NaICl₆ [R3̄] by vdW-DF-C09 => lowest q = 0 optical phonon frequency ν_opt (minus sign if imaginary) 58.95 cm-1
Zn₂HgSe₂Te [Cm], +1.5% [100]/[010] shear strain by PET-MAD-S 1.6 (machine-learned potential) => E(ε) − E(0) 0.451 meV/atom, τ 0.341 GPa
ZrPd3 [Pm-3m], on the lattice of TiPd3 by PET-OMat-S (machine-learned potential) (remark: without LO-TO splitting) => maximum zone-center phonon frequency (no LO-TO splitting) 230 cm-1
half-Heusler ZrPdSn, (111) in-plane biaxial strain of -1% by PET-MAD-S 1.6 (machine-learned potential) (remark: without LO-TO splitting) => maximum zone-center phonon frequency (no LO-TO splitting) 206 cm-1
CaNiAlSi2 [I-4m2] by GGA-PBEsol => enthalpy of formation -0.55 eV per atom
Ca2Au [I4/mmm] by GGA-PBEsol => bulk modulus 33 GPa
YScSn [P4/nmm] by HSEsol => bulk modulus 73 GPa
Mo [Im-3m], +3% uniaxial strain along [001] by AM05 => electronic density of states near the Fermi level (within about 0.2 eV) 0.638 states/eV per atom, average Fermi velocity 7.772 10⁵ m/s, ħω_p (directional average) 8.638 eV, ab-plane unscreened plasma frequency 8.664 eV, Drude plasma energy ħω_p along the c axis 8.585 eV, direction-averaged ρλ 6.006 10⁻¹⁶ Ω m² [observed: Mo (Im-3m): product of resistivity and mean free path 6.2 10⁻¹⁶ Ω m² (film, 295 K, by Fuchs' model, Fuchs-Sondheimer fit of resistivity against thickness); unstrained Mo (Im-3m): plasma energy 5.78 eV (from infrared Drude fit, optical), plasma energy 7.5 eV]
Sc3Hf2AlRh6 [Immm], -2.4% biaxial strain in the (010) plane by r²SCAN => maximum first-shell Al–neighbour separation r_max 2.777 angstrom, strain perpendicular to the (010) plane 4.893 %
CdMg2ZnSeTe3 [Amm2] by PET-MAD-S 1.6 (machine-learned potential) => enthalpy of formation -0.87 eV per atom
HfZr2Ru3Fe3Si3 [Imm2] by r²SCAN (remark: doubtful) => electron band mass 0.75 m0
Zr₅Cd [P4/mmm] by r²SCAN (remark: doubtful) => Drude plasma energy ħω_p along the c axis 3.305 eV
Au₃CuAg₂ [C2/m], +3% axial strain in the [010] direction by GGA-PBEsol => calculated energy gap 0.00 eV
LaInGe2 [P-3m1] by HSE => calculated energy gap 0.00 eV
scheelite-type CaMoO4 [I41/a] by GW (G0W0 from r²SCAN) => calculated energy gap 5.53 eV [observed: band gap 4.76 eV (single crystal, optical absorption edge)]
CuPS₃ [P4₂/mnm] by PBEsol+U => calculated lowest direct band-gap energy E_dir 1.526 eV [observed: band gap 2.2 eV (298 K, UV-vis diffuse reflectance)]
Hf₂Ge [I4/mcm] by WC => calculated energy gap 0.00 eV [observed: band gap 0 eV (metallic, no gap)]
ZrAu₅Sb [P4/mmm], at the lattice parameters of ZrPt₅Sb by GGA-PBEsol => phonon-limited in-plane resistivity ρab at 300 K 16.42 micro-ohm cm, phonon resistivity ρph parallel to c at T = 300 K 30.87 micro-ohm cm, electron-phonon interaction constant lambda 0.389, electronic mean free path ℓ at 300 K 7.490 nm
CaLaCoCu [C2] by GGA-PBEsol => electronic density of states near the Fermi level (within about 0.4 eV) 0.754 states/eV per atom
alpha-Li₂O, uniaxial [001] strain of +4.5%, laterally clamped by r²SCAN => lowest q = 0 optical phonon frequency ν_opt (minus sign if imaginary) 420.8 cm-1, average ε∞ 2.747, polarization-averaged long-wavelength refractive index 1.657, signed birefringence (nε − nω) -0.002 [observed: unstrained Li2O (Fm-3m): electronic permittivity 2.68 (infrared reflectivity); unstrained Li2O (cubic, Fm-3m): refractive index 1.644 (at 589 nm, 298 K)]
Y₂La₄Pd₃Pt₃ [I4/mmm] by r²SCAN => volume per atom 23.4 Å^3/atom
HfGaSe [P4/nmm] by optB86b-vdW => enthalpy of formation -0.90 eV per atom
La2PtAu [P4/mmm] by GGA-PBEsol => Voigt–Reuss–Hill shear modulus 17.83 GPa, VRH-averaged elastic modulus E 50.01 GPa, elastic modulus C11 117.4 GPa, elastic modulus C12 70.66 GPa, elastic modulus C13 69.97 GPa, elastic modulus C33 111.2 GPa
NaAgHgSiSeTe₃ [P1] by SG4 => enthalpy of formation -0.23 eV per atom